Experiment gives unstrained Al (Fm-3m) a volume of 16.60 Å³/atom (diffraction). Within EAM (force field), hcp Al ((0001) biaxial strain, ε = +1%) is found to have a V/N of 17.3 Å³ per atom.
Al4 Mg1 O8 Zn1 (F-43m) ((111) biaxial strain, ε = +2%) was studied in PBE+D3, where its calculated lowest direct band-gap energy E_dir equals 3.922 eV.
Within vdW-DF-C09, Ga1 Ge2 Sb1 Te5 (P3m1) (under biaxial strain of +3% in the (0001) plane, other dimensions fixed) (remark: doubtful) is found to have a DOS near EF (about ±0.2 eV) of 0.244 states/eV per atom.
Ga1 In3 P3 Sb1 (Pm) (-1% uniaxial strain parallel to [010]) was studied in PBEsol, where its first-shell P bond distance (max.) equals 2.648 Å and its average transverse strain equals 0.263 %.
Al1 Mg2 Pd1 (F-43m) was studied in PBEsol, where its compression modulus equals 88 GPa.
BiSbSe2Te (R3m) was studied in r²SCAN+rVV10 (remark: doubtful: it includes the strain energy of another functional's geometry), where its heat of formation equals -0.26 eV atom⁻¹.
Cl1 Mn2 P1 (P3m1) was studied in rev-vdW-DF2, where its density equals 3.656 g/cc, its mean nearest-neighbour distance equals 2.319 Å, its lattice parameter a equals 3.839 Å, its unit cell dimension c equals 6.274 Å and its ⟨dNN⟩ (Cl site, 3-fold coordination) equals 2.442 Å.
Ag2 Y1 (Fd-3m) was studied in PET-OMat-S (machine-learned potential), where its compression modulus equals 67 GPa.